{"compound": "Ca2YN2", "space_group": "P6_3/mmc", "method": "DFT (r2SCAN)", "net magnetic moment μ [Bohr magnetons per atom]": 0.00}
{"compound": "TlCdO2Cl", "space_group": "C2/m", "method": "hybrid DFT (HSE06)", "net magnetic moment μ [Bohr magnetons per atom]": 0.00}
{"compound": "Ag2Hg3S4", "space_group": "Pban", "method": "r2SCAN+rVV10", "net magnetic moment μ [Bohr magnetons per atom]": 0.00}
{"compound": "PaUPt2", "space_group": "F-43m", "method": "DFT (r2SCAN)", "net magnetic moment μ [Bohr magnetons per atom]": 0.75}
{"compound": "Sr2Bi3", "space_group": "I4/mmm", "method": "DFT (r2SCAN)", "net magnetic moment μ [Bohr magnetons per atom]": 0.00}
{"compound": "Re7B3", "space_group": "P6_3mc", "method": "DFT (PBEsol)", "net magnetic moment μ [Bohr magnetons per atom]": 0.00}
{"compound": "MgCdB2O5", "space_group": "Pc", "method": "DFT (r2SCAN)", "net magnetic moment μ [Bohr magnetons per atom]": 0.00}
{"compound": "LaPd2Bi2", "space_group": "P4/nmm", "method": "DFT (r2SCAN)", "net magnetic moment μ [Bohr magnetons per atom]": 0.00}
{"compound": "ScRuAl", "space_group": "Cmcm", "method": "DFT (r2SCAN)", "net magnetic moment μ [Bohr magnetons per atom]": 0.00}
{"compound": "Cs2SrHgF6", "space_group": "Fm-3m", "method": "DFT (r2SCAN)", "net magnetic moment μ [Bohr magnetons per atom]": 0.00}
{"compound": "Cs2TiCl6", "space_group": "Fm-3m", "method": "DFT (r2SCAN)", "net magnetic moment μ [Bohr magnetons per atom]": 0.00}
{"compound": "Rb2BeP2", "space_group": "Cmc21", "method": "r2SCAN+rVV10", "net magnetic moment μ [Bohr magnetons per atom]": 0.00}
{"compound": "double perovskite Cs2NaFeCl6", "method": "r2SCAN+rVV10", "net magnetic moment μ [Bohr magnetons per atom]": 0.00}
{"compound": "H2Cl2O5", "space_group": "P1", "method": "r2SCAN+D4", "net magnetic moment μ [Bohr magnetons per atom]": 0.00}
{"compound": "InSnIBr2", "space_group": "Cm", "method": "DFT (r2SCAN)", "net magnetic moment μ [Bohr magnetons per atom]": 0.00}
{"compound": "CsAgF5", "space_group": "P2_1", "method": "r2SCAN+rVV10", "net magnetic moment μ [Bohr magnetons per atom]": 0.00}
{"compound": "CdNi2F9", "space_group": "P1", "method": "r2SCAN+U", "net magnetic moment μ [Bohr magnetons per atom]": 0.08}
{"compound": "KBrF6", "space_group": "R-3m", "method": "r2SCAN+rVV10", "net magnetic moment μ [Bohr magnetons per atom]": 0.00}
{"compound": "HfGeTe4", "space_group": "Cmc2_1", "method": "DFT (PBE)", "net magnetic moment μ [Bohr magnetons per atom]": 0.00}
{"compound": "NpAuHg", "space_group": "P6_3/mmc", "method": "DFT (r2SCAN)", "net magnetic moment μ [Bohr magnetons per atom]": 0.00}
{"compound": "MnCoB", "space_group": "P-62m", "method": "DFT (PBE)", "net magnetic moment μ [Bohr magnetons per atom]": 1.23}
{"compound": "clinopyroxene CaMnGe2O6", "method": "DFT (r2SCAN)", "net magnetic moment μ [Bohr magnetons per atom]": 0.00}
{"compound": "FeCo2Ir5", "space_group": "C2/m", "method": "DFT (r2SCAN)", "net magnetic moment μ [Bohr magnetons per atom]": 0.00}
{"compound": "Mn5SiB2", "space_group": "I4/mcm", "method": "DFT (r2SCAN)", "net magnetic moment μ [Bohr magnetons per atom]": 1.21, "measured": "saturation moment per atom 0.7664 μB (polycrystal, 5 K, SQUID magnetometry)"}
{"compound": "EuZnBi2", "space_group": "I4/mmm", "method": "r2SCAN+rVV10", "net magnetic moment μ [Bohr magnetons per atom]": 0.00}
{"compound": "Li2PtO2", "space_group": "C2/m", "method": "DFT (r2SCAN)", "net magnetic moment μ [Bohr magnetons per atom]": 0.00}
{"compound": "La3Au3Sb4", "space_group": "I-43d", "method": "r2SCAN+rVV10", "net magnetic moment μ [Bohr magnetons per atom]": 0.00}
{"compound": "NaAl3P2S2", "space_group": "P-4m2", "method": "r2SCANh", "net magnetic moment μ [Bohr magnetons per atom]": 0.00}
{"compound": "Ni4Zn3Si", "space_group": "Im-3m", "method": "DFT (r2SCAN)", "net magnetic moment μ [Bohr magnetons per atom]": 0.00}
{"compound": "Pb2(PO4)I", "space_group": "P-1", "method": "DFT (r2SCAN)", "net magnetic moment μ [Bohr magnetons per atom]": 0.00}
{"compound": "Sb2S3", "space_group": "Cm", "method": "HSE06+D3", "net magnetic moment μ [Bohr magnetons per atom]": 0.00}
{"compound": "ScTaBe2B2", "space_group": "P-3m1", "method": "DFT (r2SCAN)", "net magnetic moment μ [Bohr magnetons per atom]": 0.00}